{"compound": "Ba2ScNbO6", "space_group": "P4/mmm, tetragonal", "system": "P4/mmm order with 67% unlike pairs", "method": "CHGNet 0.3.0 (machine-learned potential)", "atomic volume [Å^3/atom]": 14.5}
{"compound": "LiIrF6", "space_group": "R-3, rhombohedral", "method": "DFT (PBE)", "remark": "doubtful: it includes the strain energy of another functional's geometry", "ΔHf [eV atom⁻¹]": -1.90}
{"compound": "Ga6P5As", "space_group": "P3m1, trigonal", "system": "+1% biaxial strain in the (0001) plane", "method": "DFT (PBE)", "atomic volume [Å^3/atom]": 21.7}
{"compound": "W2SSe2Te", "space_group": "P3m1, trigonal", "system": "P3m1 order with 10% unlike pairs", "method": "HSE06 hybrid DFT", "remark": "doubtful: it includes the strain energy of another functional's geometry", "total energy minus that of the P3m1 configuration in which 0% of pairs are unlike [meV/atom]": 4.992}
{"compound": "GeSSe", "space_group": "P-3m1", "system": "+0.75% biaxial strain in the (0001) plane", "method": "PBE+D3(BJ)", "a [angstrom]": 3.523, "c [angstrom]": 11.65, "mass density [g cm⁻³]": 4.870, "mean nearest-neighbour distance [angstrom]": 2.501, "minimum distance from Se to its nearest neighbors [angstrom]": 2.549, "maximum first-shell bond length around selenium [angstrom]": 2.549, "lab value": "unstrained GeSSe (β): density 3.6 g/cm³ (phase obtained by shock compression)"}
{"compound": "Pt5Ge2Si3", "space_group": "P4/mmm, tetragonal", "method": "DFT (PBEsol)", "ΔHf [eV atom⁻¹]": -0.27}
{"compound": "Ga2SeS", "space_group": "R3m, rhombohedral", "method": "PBE+D3(BJ)", "a [angstrom]": 3.694, "c [angstrom]": 23.40, "mass density [g cm⁻³]": 4.512, "mean nearest-neighbour distance [angstrom]": 2.418, "minimum distance from Ga to its nearest neighbors [angstrom]": 2.382, "maximum first-shell bond length around gallium [angstrom]": 2.458}
{"compound": "MgCdGa4O8", "space_group": "F-43m, cubic", "system": "+2% biaxial strain in the (001) plane", "method": "DFT (PBE)", "E_strain [meV/atom]": 4.196, "average in-plane stress (σxx + σyy)/2 (tensile > 0) [GPa]": 3.033}
{"compound": "WMoRu6", "space_group": "P-6m2, hexagonal", "system": "+2% uniaxial strain along [0001], other dimensions held", "method": "PET-OMAD-S (machine-learned potential)", "E_strain [meV/atom]": 9.567, "uniaxial normal stress (compression negative) [GPa]": 10.80}
{"compound": "InGa2AlO6", "space_group": "R3", "method": "DFT (PBEsol)", "remark": "doubtful", "reciprocal of the direction-averaged inverse hole effective mass [m_0]": 1.462}
{"compound": "TiSiC2", "space_group": "P63mc, hexagonal", "system": "-0.8% uniaxial strain along [0001]", "method": "MACE-MPA-0 (machine-learned potential)", "atomic volume [Å^3/atom]": 11.5}
{"compound": "Ru4Ir", "space_group": "I4/mmm, tetragonal", "method": "DFT (PBEsol)", "density of states within about 0.2 eV of the Fermi energy [states/eV per atom]": 1.031}
{"compound": "CuSe", "space_group": "P4/nmm", "method": "PET-OMat-S (machine-learned potential)", "remark": "doubtful: it includes the strain energy of another functional's geometry", "E − E(P63/mmc) [meV/atom]": 41.06}
{"compound": "Li2O", "space_group": "Fm-3m", "system": "+1.6% biaxial strain in the (111) plane, other dimensions held", "method": "rigid-ion Morse (force field)", "E_strain [meV/atom]": 3.666, "average in-plane stress (σxx + σyy)/2 (tensile > 0) [GPa]": 4.266}
{"compound": "Na2Cu4S3", "space_group": "C2/m, monoclinic", "system": "-2.4% biaxial strain in the (010) plane", "method": "r2SCAN meta-GGA", "atomic volume [Å^3/atom]": 15.8, "lab value": "unstrained Na2Cu4S3 (C2/m): volume 16.50 Å³/atom (diffraction)"}
{"compound": "Mg3CdZn2Se6", "space_group": "P3m1, trigonal", "system": "+1.12% shear strain between [1-100] and [0001]", "method": "HSE06@PBE", "calculated VBM–CBM gap [eV]": 2.05}
{"compound": "antiferrodistortive SrTiO3", "system": "-1% uniaxial strain along [001]", "method": "DFT (PBEsol)", "a [angstrom]": 5.503, "c [angstrom]": 7.731, "mass density [g cm⁻³]": 5.205, "mean nearest-neighbour distance [angstrom]": 2.080, "minimum distance from O to its nearest neighbors [angstrom]": 1.933, "maximum first-shell bond length around oxygen [angstrom]": 1.953, "lab value": "unstrained SrTiO3 (I4/mcm): a = 5.511, c = 7.796 Å (diffraction); unstrained SrTiO3 (Pm-3m): density 5.12 g/cm³ (293 K)"}
{"compound": "Cd2Bi", "space_group": "P63/mmc", "system": "at 6 GPa", "method": "SevenNet-0 (machine-learned potential)", "atomic volume [Å^3/atom]": 24.3}
{"compound": "B2 RhAl", "space_group": "Pm-3m", "system": "at 12 GPa", "method": "DFT (PBEsol)", "remark": "without LO-TO splitting", "highest-frequency Γ mode without LO–TO splitting [cm-1]": 318}
{"compound": "GaInPSb", "space_group": "R3m, rhombohedral", "system": "+1.6% uniaxial strain along [0001], other dimensions held", "method": "revPBE+D3", "calculated VBM–CBM gap [eV]": 0.00}
{"compound": "HfSiO4", "space_group": "Cmmm, orthorhombic", "system": "+2.4% biaxial strain in the (001) plane", "method": "PET-MAD-S 1.6 (machine-learned potential)", "atomic volume [Å^3/atom]": 10.5, "lab value": "unstrained HfSiO4 (I41/amd): volume 10.73 Å³/atom (diffraction)"}
{"compound": "Sc2InGaO6", "space_group": "R3, rhombohedral", "system": "+0.5% biaxial strain in the (0001) plane", "method": "DFT (PBEsol)", "remark": "doubtful", "reciprocal of the direction-averaged inverse hole effective mass [m_0]": 2.270}
{"compound": "BN", "space_group": "F-43m, cubic", "system": "+1% biaxial strain in the (001) plane", "method": "DFT (PBE)", "static dielectric constant": 7.0, "lab value": "unstrained BN (F-43m): static permittivity 7.1 (300 K, infrared reflectivity)"}
{"compound": "ScHS2", "space_group": "Cmc21, orthorhombic", "system": "+1.5% biaxial strain in the (010) plane", "method": "PET-OMat-S+D3(BJ) (machine-learned potential)", "atomic volume [Å^3/atom]": 19.2}